Compound & Space group & Case & Functional & V/N [Å³/atom] & experiment \\
\hline
Ca2NiSn2 & Pmmn & - & r2SCAN meta-GGA & 24.8 & - \\
Th$_4$Mn$_2$As$_3$N$_4$ & #139 & - & r2SCAN meta-GGA & 19.9 & - \\
NiF$_2$ & #162 & - & r²SCAN+rVV10 & 10.6 & NiF2 (P42/mnm): volume = 11.12 Å³/atom (diffraction) \\
SrYbHf2O6 & R3 & - & r²SCAN+rVV10 & 13.3 & - \\
ZrSiTe & #129 & - & optB86b-vdW & 21.6 & volume = 21.58 Å³/atom (diffraction) \\
WTaLiO$_6$ & #46 & - & DFT (PBE) & 15.9 & - \\
RbF & #160 & - & r²SCAN+rVV10 & 21.8 & RbF (Fm-3m): volume = 22.43 Å³/atom (diffraction) \\
BeSrH$_4$ & #141 & - & r2SCAN meta-GGA & 10.6 & - \\
AlAuMo & #91 & - & r2SCAN meta-GGA & 15.8 & - \\
KNaCaSn & P4/nmm & - & r²SCANh & 31.3 & - \\
TiCdLu$_2$O$_6$ & #146 & - & r2SCAN meta-GGA & 12.8 & - \\
SnPt$_8$Gd & #83 & - & DFT (PBE) & 17.1 & - \\
MoVCaO$_6$ & #8 & - & r2SCAN meta-GGA & 12.8 & - \\
EuCu$_2$Sb$_2$ & P4/nmm & - & r2SCAN meta-GGA & 21.8 & - \\
FeThP$_2$ & #129 & - & r2SCAN meta-GGA & 18.1 & - \\
Be$_3$Ru$_4$V & #229 & - & r2SCAN meta-GGA & 11.4 & - \\
YAsS & P4/nmm & - & r2SCAN meta-GGA & 20.7 & - \\
TiFeCo$_2$S$_4$ & #8 & - & r2SCAN meta-GGA & 19.6 & - \\
BH$_3$ & #14 & nonmagnetic calculation & DFT (PBE) & 13.0 & - \\
K$_5$As$_2$O$_4$N$_9$ & #1 & - & r²SCAN+rVV10 & 17.3 & - \\
Si$_2$Te$_3$ & #162 & - & r²SCAN+rVV10 & 33.0 & - \\
Ni$_5$V$_4$Sb$_5$ & #82 & - & r²SCAN+rVV10 & 17.5 & - \\
CO & #198 & - & r²SCAN+rVV10 & 20.1 & - \\
Co2TiO4 & Imma & - & DFT (PBE) & 10.6 & - \\
RbOH & #99 & - & r2SCAN meta-GGA & 15.3 & - \\
ZnWO4 & Fd-3m & - & HSE06 hybrid DFT & 13.4 & ZnWO4 (P2/c): volume = 11.03 Å³/atom (diffraction) \\
BeNi$_2$Ta & #225 & - & r2SCAN meta-GGA & 11.9 & - \\
InCu$_2$Pd$_2$Ho & #115 & - & r2SCAN meta-GGA & 16.6 & - \\
Na5IO6 & C2/m & - & r2SCAN meta-GGA & 12.2 & - \\
Be$_2$CsF$_5$ & #213 & - & r²SCAN0 & 15.2 & volume = 15.62 Å³/atom (diffraction) \\
TlCs$_3$F$_6$ & #139 & - & r2SCAN meta-GGA & 24.4 & volume = 22.22 Å³/atom (diffraction) \\
VI3 & Fddd & - & r²SCAN+rVV10 & 34.9 & - \\